When Cd6ZrO8 in Fm-3m, #225 is calculated with PBEsol+U+D3(BJ)-ATM (remark: without LO-TO splitting), the highest-frequency Γ mode without LO–TO splitting is 577 cm⁻¹. When In4BP5 in R3m (on the lattice of Ga4BP5) is calculated with PBEsol (remark: without LO-TO splitting), the highest-frequency Γ mode without LO–TO splitting is 817 cm⁻¹. When SrScIr4 in F-43m, #216 (keeping the SrYIr4 lattice) is calculated with r2SCAN (remark: without LO-TO splitting), the highest-frequency Γ mode without LO–TO splitting is 199 cm⁻¹. We ran PET-MAD-S 1.6 (machine-learned potential) on ZnInGaSe2STe in P1, #1 (remark: without LO-TO splitting) and found that its highest-frequency Γ mode without LO–TO splitting is 313 cm⁻¹. We ran SevenNet-0 (machine-learned potential) on NiPtF6 in R-3, #148 (+1.5% biaxial (10-10) strain at constant perpendicular cell length) (remark: without LO-TO splitting) and found that its highest-frequency Γ mode without LO–TO splitting is 580 cm⁻¹. When TiRh7 in Fm-3m, #225 is calculated with r2SCAN (remark: without LO-TO splitting), the highest-frequency Γ mode without LO–TO splitting is 261 cm⁻¹. When ordered CdS0.2Te0.8 in Imm2, #44 is calculated with r2SCAN (remark: without LO-TO splitting), the highest-frequency Γ mode without LO–TO splitting is 258 cm⁻¹. When MoO3-II (-0.75% [001] uniaxial strain) is calculated with rVV10 (remark: without LO-TO splitting), the highest-frequency Γ mode without LO–TO splitting is 994 cm⁻¹. In the lab, unstrained MoO3 (α, orthorhombic, Pnma) shows a highest zone-centre phonon of 995 cm⁻¹ (powder, Raman-active modes only, Raman scattering). When InSb3SeTe5 in Pm is calculated with PET-OMat-S+D3(BJ) (machine-learned potential) (remark: without LO-TO splitting), the highest-frequency Γ mode without LO–TO splitting is 170 cm⁻¹. When BeAg2GeS4 in I-4, #82 ([110]–[001] shear strain: +3.38%) is calculated with PBEsol (remark: without LO-TO splitting), the highest-frequency Γ mode without LO–TO splitting is 531 cm⁻¹. We ran LDA+U on SrV2PdO8 in P-3, #147 (remark: without LO-TO splitting) and found that its highest-frequency Γ mode without LO–TO splitting is 954 cm⁻¹. When Nb2Ni in I4/mcm, #140 is calculated with MACE-MPA-0 (machine-learned potential) (remark: without LO-TO splitting), the highest-frequency Γ mode without LO–TO splitting is 252 cm⁻¹. When La2AgAuIn2Ga4 in C2, #5 (-0.8% (001) biaxial strain) is calculated with PBEsol (remark: without LO-TO splitting), the highest-frequency Γ mode without LO–TO splitting is 238 cm⁻¹. When H4SnNCl3 in R3, #146 (pressure: 4.5 GPa) is calculated with rVV10 (remark: without LO-TO splitting), the highest-frequency Γ mode without LO–TO splitting is 3299 cm⁻¹. When CuAu-ordered CuInS2 in P-4m2, #115 (+3% biaxial (100) strain at constant perpendicular cell length) is calculated with r2SCAN (remark: without LO-TO splitting), the highest-frequency Γ mode without LO–TO splitting is 280 cm⁻¹. Experimentally, unstrained CuInS2 (I-42d) has a highest zone-centre phonon of 328 cm⁻¹ (infrared spectroscopy). When SrS3 in Aea2 (on the lattice of BaS3) is calculated with PBEsol+D3(BJ) (remark: without LO-TO splitting), the highest-frequency Γ mode without LO–TO splitting is 456 cm⁻¹. We ran PBEsol on SrSc2O4 in Ama2 (+0.5% biaxial strain in the (010) plane) (remark: without LO-TO splitting) and found that its highest-frequency Γ mode without LO–TO splitting is 725 cm⁻¹. When YScCu2 in Fm-3m, #225 is calculated with PBEsol (remark: without LO-TO splitting), the highest-frequency Γ mode without LO–TO splitting is 202 cm⁻¹. We ran PET-OMat-S (machine-learned potential) on TiRh2Al3 in P4/mmm, #123 (+1.5% biaxial (001) strain at constant perpendicular cell length) (remark: without LO-TO splitting) and found that its highest-frequency Γ mode without LO–TO splitting is 353 cm⁻¹. We ran PBEsol on RuNi2Cu in P-6m2, #187 (+1% (11-20) biaxial strain) (remark: without LO-TO splitting) and found that its highest-frequency Γ mode without LO–TO splitting is 276 cm⁻¹. We ran PET-OMat-S (machine-learned potential) on CaInVF6 in P312, #149 (-0.75% [0001] uniaxial strain) (remark: without LO-TO splitting) and found that its highest-frequency Γ mode without LO–TO splitting is 473 cm⁻¹. We ran r2SCAN on Al4N3As in Pmm2 (remark: without LO-TO splitting) and found that its highest-frequency Γ mode without LO–TO splitting is 682 cm⁻¹. When B19 VPt in Pmma is calculated with r2SCAN (remark: without LO-TO splitting), the highest-frequency Γ mode without LO–TO splitting is 256 cm⁻¹. When ZrTa2Ge2Si4 in C222, #21 is calculated with MACE-MPA-0 (machine-learned potential) (remark: without LO-TO splitting), the highest-frequency Γ mode without LO–TO splitting is 349 cm⁻¹. When AlSiCN in P3m1 (at 2 GPa) is calculated with PBEsol (remark: without LO-TO splitting), the highest-frequency Γ mode without LO–TO splitting is 801 cm⁻¹. We ran PBEsol on NbTa3Si2 in Fmm2 (remark: without LO-TO splitting) and found that its highest-frequency Γ mode without LO–TO splitting is 435 cm⁻¹. When YGa in Cmcm, #63 is calculated with HSE03 (remark: without LO-TO splitting), the highest-frequency Γ mode without LO–TO splitting is 204 cm⁻¹. We ran PBEsol on Mn2AlGe in I4mm (-1% uniaxial strain along [110]) (remark: without LO-TO splitting) and found that its highest-frequency Γ mode without LO–TO splitting is 433 cm⁻¹. When Zr2N2S in P-3m1, #164 is calculated with PBEsol (remark: without LO-TO splitting), the highest-frequency Γ mode without LO–TO splitting is 593 cm⁻¹. When ZnZrF6 in R-3, #148 (-1.6% [0001] uniaxial strain) is calculated with r2SCAN (remark: without LO-TO splitting), the highest-frequency Γ mode without LO–TO splitting is 661 cm⁻¹. We ran PET-OMAD-S (machine-learned potential) on MgZnGe in F-43m, #216 (remark: without LO-TO splitting) and found that its highest-frequency Γ mode without LO–TO splitting is 229 cm⁻¹. When Ba2ScTiO6 in Fm-3m, #225 is calculated with PBEsol (remark: without LO-TO splitting), the highest-frequency Γ mode without LO–TO splitting is 727 cm⁻¹.